When NbGaPb2O6 in #123 ((100)-plane biaxial strain: +0.5%) is calculated with DFT-PBEsol, the hole effective mass (harmonic mean over directions) is 0.468 mₑ, the strain energy Es is 0.520 meV/atom and the direction-averaged in-plane stress σip (positive for tension) is 1.631 GPa.
When CdSnS2 in #187 is calculated with vdW-DF2 (remark: doubtful: the gap is so narrow that the bands may be inverted), the hole effective mass (harmonic mean over directions) is 0.919 mₑ.
When Pb2Cs2Cl3Br3 in #8 ((100)-plane biaxial strain: +1.6%) is calculated with DFT (LDA), the hole effective mass (harmonic mean over directions) is 0.244 mₑ, the strain energy Es is 1.580 meV/atom and the direction-averaged in-plane stress σip (positive for tension) is 0.467 GPa.
We ran PBE+D3 on ordered CdS0.5Se0.5 in #160 ((0001) biaxial strain, ε∥ = +1.5%, ε⊥ = 0) and found that its hole effective mass (harmonic mean over directions) is 0.200 mₑ, its strain energy Es is 4.486 meV/atom and its direction-averaged in-plane stress σip (positive for tension) is 1.698 GPa.
When Ge2Y2Te5 in P-3m1 (-1% uniaxial strain along [1-100]) is calculated with DFT (LDA), the hole effective mass (harmonic mean over directions) is 0.325 mₑ, the strain energy Es is 0.663 meV/atom and the σ_uniaxial (tensile > 0) is -0.719 GPa.
We ran DFT-PBEsol on Ga6P2As3Sb in #8 (remark: doubtful: the gap is so narrow that the bands may be inverted) and found that its hole effective mass (harmonic mean over directions) is 0.082 mₑ.
We ran LAK on beta-cesium lead iodide and found that its hole effective mass (harmonic mean over directions) is 0.244 mₑ.
We ran DFT-PBEsol on barium calcium tungstate (Ba2CaWO6) in #87 ((110)-plane biaxial strain: -3%) (remark: doubtful) and found that its hole effective mass (harmonic mean over directions) is 2.509 mₑ.
When ZrHfSr2O6 in #225 is calculated with DFT-PBE, the hole effective mass (harmonic mean over directions) is 1.305 mₑ.
When ordered Mg0.375Zn0.625O in #6 (+2% strain along the [001] axis, no transverse cell relaxation) is calculated with DFT-PBEsol, the hole effective mass (harmonic mean over directions) is 0.774 mₑ, the strain energy Es is 2.529 meV/atom and the σ_uniaxial (tensile > 0) is 3.706 GPa.
We ran DFT-PBE on PbGeSi2O8 in #5 (remark: doubtful) and found that its hole effective mass (harmonic mean over directions) is 4.342 mₑ.
When ordered GeS0.5Se1.5 in #5 ((001)-plane biaxial strain: -2.4%) is calculated with DFT (r2SCAN), the hole effective mass (harmonic mean over directions) is 0.548 mₑ, the strain energy Es is 4.444 meV/atom and the direction-averaged in-plane stress σip (positive for tension) is -1.027 GPa.
We ran DFT-PBEsol on cuprite cuprous oxide and found that its hole effective mass (harmonic mean over directions) is 0.357 mₑ. In the lab, it shows a hole mass of 0.66 m_e (cuprite, cyclotron resonance).
We ran WC on cubic strontium stannate in #221 (at a pressure of 4 GPa) (remark: doubtful) and found that its hole effective mass (harmonic mean over directions) is 0.985 mₑ.
When PdNa2F6 in #225 is calculated with DFT (LDA) (remark: doubtful), the hole effective mass (harmonic mean over directions) is 2.882 mₑ.
We ran r2SCAN+D3(BJ) on sulvanite-type copper tantalum selenide (ε_[111] = +1.6%, uniaxial) and found that its hole effective mass (harmonic mean over directions) is 0.649 mₑ, its strain energy Es is 0.964 meV/atom and its σ_uniaxial (tensile > 0) is 0.876 GPa.